DFT results

1. C$_{8}$H$_{6}$Se$_{2}$ in No. 14, at 1 GPa: HSE06+BSE binding energy of the lowest direct exciton 0.745 eV, energy of the lowest bright exciton 2.558 eV
2. C$_{7}$H$_{3}$F$_{2}$As in No. 11: HSE06+BSE binding energy of the lowest direct exciton 1.801 eV, energy of the lowest bright exciton 2.109 eV
3. NaLiTiTeO$_{6}$ in No. 146: HSE06+BSE binding energy of the lowest direct exciton 1.129 eV, energy of the lowest bright exciton 3.666 eV, onset of strong absorption (10 per μm) 3.787 eV, reflectance at 589 nm 12.01 %, refractive index at 589 nm 2.061
4. AgBC$_{4}$PN$_{3}$ in No. 160: HSE06+BSE binding energy of the lowest direct exciton 2.868 eV, energy of the lowest bright exciton 3.509 eV
5. CsHTe in No. 11: HSE06+BSE binding energy of the lowest direct exciton 1.273 eV
6. calcium hafnium titanium oxide (Ca$_{3}$HfTiO$_{7}$) in No. 107: G0W0+BSE binding energy of the lowest direct exciton 0.546 eV, refractive index at 589 nm with excitons 2.075
7. SiGeS4 in I-4, -1% biaxial strain in the (100) plane: HSE06+BSE binding energy of the lowest direct exciton 0.519 eV, energy of the lowest bright exciton 3.369 eV, refractive index at 589 nm with excitons 2.505
8. SrMg2V2O8 in R3m: HSE06+BSE binding energy of the lowest direct exciton 1.687 eV, energy of the lowest bright exciton 3.117 eV, refractive index at 589 nm with excitons 2.079
9. lanthanum yttrium copper oxide (LaYCu$_{2}$O$_{4}$) in No. 164: HSE06+BSE (remark: doubtful) binding energy of the lowest direct exciton 0.949 eV, energy of the lowest bright exciton 3.295 eV, refractive index at 589 nm with excitons 2.345
10. mazorite (Ba$_{3}$P$_{2}$O$_{8}$): HSE06+BSE binding energy of the lowest direct exciton 0.826 eV, refractive index at 589 nm with excitons 1.855 [experiment: refractive index 1.514 (at 589 nm, least principal value)]
11. PbGaF5 in C2/c: HSE06+BSE binding energy of the lowest direct exciton 0.988 eV, reflectance at 589 nm 7.332 %, refractive index at 589 nm 1.743
12. LuCl3 in P63/m, on the lattice of NpCl3: HSE06+BSE (remark: doubtful) binding energy of the lowest direct exciton 0.621 eV, refractive index at 589 nm with excitons 2.111
13. lead titanate in No. 160, on the lattice of PbHfO3: HSE06+BSE binding energy of the lowest direct exciton 0.475 eV, energy of the lowest bright exciton 3.616 eV, reflectance at 589 nm 19.75 %, refractive index at 589 nm 2.599 [experiment: unstrained PbTiO3 (P4mm): refractive index 2.668 (ceramic, at 633 nm, 300 K, ellipsometry)]
14. K$_{5}$AgO$_{2}$Se in No. 123, -2% uniaxial strain along [001]: HSE06+BSE binding energy of the lowest direct exciton 1.333 eV
15. hafnium germanate in No. 12, on the lattice of TiGeO4: G0W0+BSE binding energy of the lowest direct exciton 0.676 eV, reflectance at 589 nm 10.64 %, refractive index at 589 nm 1.968
16. barium hexafluorostannate in No. 225, +1.6% biaxial strain in the (111) plane: G0W0+BSE binding energy of the lowest direct exciton 3.342 eV, energy of the lowest bright exciton 7.823 eV, refractive index at 589 nm with excitons 1.354
17. rhombohedral yttrium oxyfluoride in No. 166: G0W0+BSE binding energy of the lowest direct exciton 1.149 eV, refractive index at 589 nm with excitons 1.887 [experiment: YOF (orthorhombic): refractive index 1.76 (at 589 nm)]
18. calcium nitride (CaN$_{6}$) in No. 70: HSE06+BSE binding energy of the lowest direct exciton 1.806 eV, refractive index at 589 nm with excitons 1.856
19. In$_{2}$GeCl$_{6}$ in No. 164: HSE06+BSE binding energy of the lowest direct exciton 0.702 eV
20. CaH$_{2}$Se$_{2}$ in No. 164, on the lattice of CaH2S2: HSE06+BSE binding energy of the lowest direct exciton 0.533 eV, refractive index at 589 nm with excitons 2.307
21. NaSnCl3 in P1, on the lattice of AgSnCl3: G0W0+BSE binding energy of the lowest direct exciton 1.100 eV, energy of the lowest bright exciton 4.168 eV, refractive index at 589 nm with excitons 1.952
22. lithium silver chromium oxide (LiAgCrO$_{4}$) in No. 82, +3.6% uniaxial strain along [001], other dimensions held: G0W0+BSE binding energy of the lowest direct exciton 1.595 eV, energy of the lowest bright exciton 3.270 eV, onset of strong absorption (10 per μm) 3.449 eV, reflectance at 589 nm 9.601 %, refractive index at 589 nm 1.898
23. aluminum tantalate in No. 63: G0W0+BSE binding energy of the lowest direct exciton 0.848 eV, energy of the lowest bright exciton 5.805 eV, refractive index at 589 nm with excitons 1.948
24. CaTiF6 in Fm-3m: HSE06+BSE binding energy of the lowest direct exciton 4.035 eV, energy of the lowest bright exciton 4.141 eV, refractive index at 589 nm with excitons 1.544